{"compound": "Rb2LiAlF6", "space_group": "P4/mmm", "method": "DFT-r2SCAN", "average volume per atom [Å³ per atom]": 13.3}
{"compound": "Hg7As6O18", "space_group": "R32", "method": "r2SCAN, averaged at 300 K", "average effective mass of holes [m0]": 4.50}
{"compound": "CsCd4As3", "space_group": "P-43m", "method": "DFT-r2SCAN", "net spin moment [μB/atom]": 0.00}
{"compound": "YMgHg2", "space_group": "Fm-3m", "method": "DFT-r2SCAN", "electron-phonon resistivity at 300 K [micro-ohm cm]": 10.6}
{"compound": "B2 KCl", "space_group": "Pm-3m", "method": "r2SCAN+rVV10", "net spin moment [μB/atom]": 0.00}
{"compound": "AgAlO2", "space_group": "I-42d", "system": "gap: HSE06, wavelength: 532, thickness: 500", "method": "r2SCAN with independent particles and HSE06's gap, at long wavelengths", "static refractive index in the independent-particle approximation": 1.89, "static birefringence Δn (IPA)": 0.011}
{"compound": "AgBiAs2S6", "space_group": "P312", "method": "DFT-HSE06", "calculated energy band gap [eV]": 2.34}
{"compound": "MgGa", "space_group": "Cmcm", "method": "DFT-r2SCAN", "average volume per atom [Å³ per atom]": 19.8, "expt.": "MgGa (I41/a): volume = 19.16 Å³/atom (diffraction)"}
{"compound": "NaGaSeS", "space_group": "Ima2", "method": "DFT-r2SCAN", "ion-clamped dielectric constant": 5.40}
{"compound": "ScHf3CN3", "space_group": "Pm-3m", "method": "DFT-r2SCAN", "formation energy [eV/atom]": -1.84}
{"compound": "cotunnite-type SnCl2", "space_group": "Pnma", "method": "r2SCAN+rVV10", "highest Γ-point phonon frequency without LO–TO splitting [cm-1]": 254, "frequency of the most intense Raman mode in the 120–400 cm⁻¹ range [cm-1]": 202, "scattering efficiency S of the strongest band at Raman shifts from 120 to 400 cm⁻¹ [10⁻⁹ per cm and steradian]": 634.9, "combined scattering efficiency of all Raman peaks from 120 to 400 cm⁻¹ (longitudinal optical phonons omitted) [10⁻⁹ per cm and steradian]": 1590.4, "area of the dominant Raman band in the 120–400 cm⁻¹ window normalised to the whole-spectrum area [%]": 27}
{"compound": "Sb2AsS2", "space_group": "C2/m", "method": "DFT-HSE06", "calculated lowest direct bandgap [eV]": 0.84}
{"compound": "delafossite CoPdO2", "space_group": "R-3m", "method": "DFT-r2SCAN", "ρ [g/cc]": 8.01, "crystal binding energy relative to isolated atoms [eV/atom]": 4.70, "density of states at the Fermi level [per eV per atom]": 0.125}
{"compound": "LiSrBi", "space_group": "P6_3/mmc", "system": "temperature: 600, bands: hse06, carriers: electrons, doping: 19", "method": "strained cells' stresses (r2SCAN)", "longitudinal elastic constant supplied to AMSET [GPa]": 68}
{"compound": "In3SnPSe3", "space_group": "P3m1", "method": "an independent-particle absorption spectrum (r2SCAN, shifted to HSE06's gap)", "independent-particle electronic dielectric constant": 9.18, "calculated optical absorption edge minus bandgap [eV]": 0.09}
{"compound": "SnP2S6", "space_group": "C2", "method": "DFT-HSE06", "calculated energy band gap [eV]": 2.55, "expt.": "SnP2S6 (layered rhombohedral R3): band gap = 2.3 eV (single crystal, UV-Vis-NIR transmission)"}
{"compound": "Na4IBr3", "space_group": "Pm-3m", "method": "a fit to the RPA's screening (on r2SCAN's bands)", "screening parameter μ [Å⁻¹]": 1.15}
{"compound": "Rb2SrZnBi2", "space_group": "I-4m2", "method": "DFT-HSE06", "net spin moment [μB/atom]": 0.00}
{"compound": "antifluorite Na2O", "method": "DFT-r2SCAN", "ρ [g/cc]": 2.48, "energy relative to competing phases [meV atom⁻¹]": -383, "crystal binding energy relative to isolated atoms [eV/atom]": 3.02, "expt.": "density = 2.39 g/cm³ (fluorite, X-ray), cohesive energy = 3.03 eV per atom (heats of formation)"}
{"compound": "Ba2SrSi6", "space_group": "P-3m1", "method": "linear response in PBEsol", "electron-phonon coupling strength": 0.36}
{"compound": "La2Si4CN6", "space_group": "Pnma", "method": "r2SCAN+rVV10", "formation energy [eV/atom]": -1.42}
{"compound": "Zr3Mo2S10", "space_group": "P312", "method": "r2SCAN+rVV10", "average volume per atom [Å³ per atom]": 21.5}
{"compound": "ZrBr2", "space_group": "P6_3/mmc", "method": "r2SCAN+rVV10", "ρ [g/cc]": 5.59, "energy relative to competing phases [meV atom⁻¹]": -64, "crystal binding energy relative to isolated atoms [eV/atom]": 4.50, "expt.": "ZrBr2 (phase not stated): density = 5 g/cm³"}
{"compound": "Li4FeO5", "space_group": "I4/m", "method": "DFT-r2SCAN", "largest local moment [Bohr magnetons]": 2.46, "magnetization [T]": 0.63, "absolute spin polarisation at the Fermi level [%]": 81, "magnetic energy difference ΔE = E_other − EFM (lowest-energy other order) [meV per magnetic atom]": 35}